Calculated properties

Q: What does GAM give for rhombohedral IrLaAs2(11-20) surface (space group R-3m) (4.1 Å film) (remark: doubtful: it includes the strain energy of another functional's geometry)?
A: The γ_surf is 0.62 J m-2.

Task: estimate the SCAN+rVV10 result for trigonal BiLa3Se2(10-10) surface (space group P-3m1) (11.4 Å film).
Answer: vacuum work function 3.03 eV

Task: estimate the DFT (PBEsol) result for TaCr2 (space group Fd-3m).
Answer: mean density of states in a window of roughly ±0.4 eV centred on EF 1.050 states/eV per atom

Q: What does optB88-vdW give for epsilon-InSe?
A: The computed energy gap is 0.32 eV.
Measurements on it find a band gap of 1.31 eV (4 K, near-band-edge photoluminescence peak).

Task: estimate the DFT (PBEsol) result for orthorhombic Ti4Hf2SiGeO16 (space group Immm).
Answer: cell volume per atom 10.4 Å³ per atom

Q: What does DFT (r2SCAN) give for cubic MgRbBO3 (space group P213)?
A: The onset energy of strong light absorption (abs. coeff. 10/μm) is 6.820 eV, the R at 589 nm is 5.424 %, the n at 589 nm is 1.607, the absorption index k at 589 nm is 0.000, the n at 193 nm is 1.874 and the absorption index k at 193 nm is 0.097.

Q: What does PET-OMat-S (machine-learned potential) give for a neutral Sc-site vacancy (site 3 of 3) in trigonal Sn2HfSc3C2 (space group P3m1) (32-atom cell, from the pure elements)?
A: The defect formation energy is 4.85 eV.

Task: estimate the r²SCAN-L result for a neutral Mg-site vacancy (site 1 of 5) in monoclinic CoMg13 (space group C2/m) (28-atom cell).
Answer: mean density of states in a window of roughly ±0.4 eV centred on EF 0.451 states/eV per atom

Q: What does DFT (LDA) give for orthorhombic Bi2Co2TaSc(100) surface (space group Pmn21) (8.6 Å film)?
A: The conduction band minimum below the vacuum level is 4.23 eV.

Q: What does PET-OMat-S (machine-learned potential) give for a neutral Se-site vacancy (site 2 of 7) in trigonal Mo3WSSe7 (space group P3m1) (36-atom cell, from the pure elements) (remark: doubtful: it includes the strain energy of another functional's geometry)?
A: The defect formation energy is 2.93 eV.

Task: estimate the DFT (r2SCAN) result for a neutral Cl-site vacancy in cubic InScFr2Cl6 (space group Fm-3m) (30-atom cell).
Answer: average outward displacement of the defect's nearest neighbors -0.254 Å and maximum displacement of a host atom from its unrelaxed position 0.997 Å

Task: estimate the DFT (PBEsol) result for tetragonal NbTa4Te4 (space group I4/m).
Answer: mean density of states in a window of roughly ±0.4 eV centred on EF 0.593 states/eV per atom, shear modulus (VRH average) 40.84 GPa, modulus of elasticity (Hill average) 108.0 GPa, c11 145.8 GPa, c12 99.32 GPa and c13 81.23 GPa

Q: What does DFT (PBEsol) give for bcc V?
A: The mean density of states in a window of roughly ±0.4 eV centred on EF is 1.599 states/eV per atom.

Task: estimate the DFT (r2SCAN) result for hexagonal Hg2NCl (space group P63/mmc).
Answer: cell volume per atom 26.5 Å³ per atom

Q: What does OFR2 give for substitutional Si on the Al site in cubic AlCuRhTi (space group F-43m) (1 in 8)?
A: The mean density of states in a window of roughly ±0.4 eV centred on EF is 0.646 states/eV per atom.

Task: estimate the DFT (r2SCAN) result for a neutral Ru-on-Rh antisite in monoclinic Rh4Ru (space group C2/m) (30-atom cell, Rh-rich).
Answer: defect formation energy 0.00 eV